Simulation summary

wurtzite indium antimonide (P63mc, No. 186)
functional: PBEsol+D3(BJ)
remark: without LO-TO splitting
highest Γ-point phonon frequency: 189 cm-1
experimental value: InSb (zinc blende, F-43m): highest zone-centre phonon = 180 cm⁻¹ (Raman spectroscopy)

Cs3CdCl5 (I4/mcm, No. 140)
functional: SevenNet-l3i5+D3(BJ) (machine-learned potential)
remark: without LO-TO splitting
highest Γ-point phonon frequency: 267 cm-1

cubic indium arsenide (F-43m, No. 216)
functional: PBEsol+D3(BJ)-ATM
remark: without LO-TO splitting
highest Γ-point phonon frequency: 216 cm-1
experimental value: highest zone-centre phonon = 217.4 cm⁻¹ (zincblende, 300 K, polarized micro-Raman)

HfZrTi2O8 (Pmm2, No. 25), under uniaxial strain of +1.2% in the [001] direction
functional: MACE-MPA-0+D3(BJ) (machine-learned potential)
remark: without LO-TO splitting
highest Γ-point phonon frequency: 640 cm-1

NiZnGa2 (P-3m1, No. 164), 6 GPa
functional: PBEsol
remark: without LO-TO splitting
highest Γ-point phonon frequency: 304 cm-1

MoW2S6, nanosheet
functional: PET-OMAD-S (machine-learned potential)
remark: without LO-TO splitting
highest Γ-point phonon frequency: 444 cm-1

B2 MgAg (Pm-3m)
functional: PBEsol
remark: without LO-TO splitting
highest Γ-point phonon frequency: 208 cm-1

ZrCuPb2 (P4/nmm, No. 129)
functional: PBEsol
remark: without LO-TO splitting
highest Γ-point phonon frequency: 165 cm-1